First-principles data

r2SCAN+D3(BJ) run on Al4PAs2Sb [P3m1] (remark: doubtful) finished: mean electron effective mass = 0.34 electron masses
DFT (PBE) run on Ga₅P₂Bi₃ [Imm2, #44], Si-on-Ga substitution (next to 4 Bi), 20% Si finished: lattice constant a = 4.337 Å, lattice constant b = 21.65 Å, lattice constant c = 5.960 Å, mean distance from the doped site to its 4 nearest neighbours = 2.722 Å, change in volume per atom = 0.657 %
AM05 run on CaAgAs [P-62m] finished: volume = 20.7 Å³ per atom [experimental value: volume = 21.32 Å³/atom (diffraction)]
DFT (PBEsol) run on Sn2Ge3Si3 [P3m1], In substituting for Sn (next to 1 Ge and 3 Si), 1 in 8 finished: calculated gap between filled and empty levels = 0.000 eV
HSE06@PBE run on Li2O [Fm-3m] finished: calculated band gap = 6.68 eV [experimental value: band gap = 8.0 eV (single crystal)]
r2SCAN+rVV10 run on SnSeS [P2/m, #10] finished: energy of mixing from SnS2 and SnSe2 in the P-3m1 structure = 6.915 meV/atom
B3LYP run on ordered InP₀.₅As₀.₅ [R3m, #160], Pb-on-In substitution (next to 1 As and 3 P), 1 in 14 finished: net spin moment of the cell = 1 μB, largest spin moment on one atom = 0.058 μB
PET-OMat-S (machine-learned potential) run on LaIn₆ [P4/nbm, #125] finished: volume = 28.1 Å³ per atom
rev-vdW-DF2 run on orthorhombic GeS [Pnma, #62], 2D sheet, 3 layers finished: cleavage energy = 0.51 J/m²
HSEsol run on SbAsP₂ [P1, #1], 2D sheet, 1 layer (remark: doubtful) finished: electron affinity = 3.25 eV
DFT (PBEsol) run on ZrNbCN [P4/mmm, #123], neutral missing N atom, 32-atom cell, from the pure elements finished: formation energy = 3.15 eV
DFT-LDA run on 1T-HfS₂ [P3̄m1, #164], 2D sheet, 3 layers finished: ionization potential = 6.36 eV
DFT (PBE) run on ordered NiS₀.₅Se₀.₅ [P6̄m2, #187] (remark: without LO-TO splitting) finished: highest zone-center phonon frequency = 223 cm⁻¹
SCAN run on SnPbSe₂, 2D sheet (remark: doubtful) finished: ionization potential = 4.19 eV
r2SCAN+D3(BJ) run on beta-InSe, 2D sheet, 2 layers finished: ionization potential = 5.92 eV
DFT (PBEsol) run on ordered GaAs₀.₅Sb₀.₅ [R3m, #160], (112̄0)-oriented surface, 10.4 Å film finished: calculated smallest direct gap = 0.618 eV [experimental value: bulk GaAs0.5Sb0.5 (alloy, F-43m): band gap = 0.81 eV]
DFT-LDA run on Cd₃SeTe₂ [P3m1, #156], neutral Te antisite on the Se site (site 2 of 2), 36-atom cell, from the pure elements (remark: doubtful: it includes the strain energy of another functional's geometry) finished: formation energy = 0.18 eV
DFT (PBE) run on MgZnO2 [P3m1], (11-20) surface, 9.8 Å film finished: electron affinity = 3.58 eV
HSE06@PBE run on Zn₃STe₂ [P3m1, #156], (112̄0)-oriented surface, 8.3 Å film finished: calculated smallest direct gap = 2.706 eV
PET-OMAD-S+D3(BJ) (machine-learned potential) run on BaSnS2 [P21/c], (010) surface, 12.0 Å film finished: surface energy = 0.45 J/m²
DFT (PBE) run on Pd [Fm-3m] (remark: doubtful) finished: density of states within about 0.4 eV of the Fermi level = 1.686 states/eV per atom
DFT-LDA run on TiGaAl [I4₁md, #109], neutral Ti antisite on the Al site (next to 2 Al, 6 Ga and 4 Ti), 24-atom cell, from the pure elements (remark: doubtful: it includes the strain energy of another functional's geometry) finished: formation energy = 0.27 eV
DFT (PBE) run on Ba3SrTaNbO9 [P3m1] finished: energy of mixing from Ba3SrNb2O9 and Ba3SrTa2O9 in the P-3m1 structure = -0.449 meV/atom
DFT (PBE) run on Ag [Fm-3m], (110) surface, 5.7 Å film finished: work function = 4.11 eV [experimental value: work function = 4.52 eV (single crystal, (110) face, photoelectric)]
DFT (PBE) run on ordered Hf₀.₂₅Ti₀.₇₅ [Pmmm, #47], (110)-oriented surface, 9.7 Å film finished: calculated band gap = 0.00 eV
rev-vdW-DF2 run on Hf2ZrSe3Te3 [P3m1] finished: density of states within about 0.4 eV of the Fermi level = 0.226 states/eV per atom
SCAN run on NbVO₅ [Cm, #8], (010)-oriented surface, 7.5 Å film (remark: doubtful: it includes the strain energy of another functional's geometry) finished: surface energy = 0.53 J/m²
DFT-LDA run on LuGa3 [Pm-3m] (remark: doubtful) finished: density of states within about 0.2 eV of the Fermi level = 0.384 states/eV per atom
DFT (PBE) run on ordered GeS₀.₅Te₀.₅ [Cm, #8], (010)-oriented surface, 8.1 Å film finished: mean distance to the nearest neighbour = 2.527 Å, distance between the film's outermost nuclei = 6.375 Å, shortest distance between two atoms = 2.387 Å
r2SCAN+D3(BJ) run on Li₃La₃Si₄ [Amm2, #38] finished: calculated band gap = 0.00 eV
PET-MAD-S 1.6 (machine-learned potential) run on CuAg₃ [Pm3̄m, #221] finished: volume = 16.0 Å³ per atom
RPBE run on Hf₃SnSe₂S₆, neutral missing S atom (next to 2 Hf and 1 Sn) in a sheet, 36-atom cell (remark: doubtful) finished: electron affinity = 5.20 eV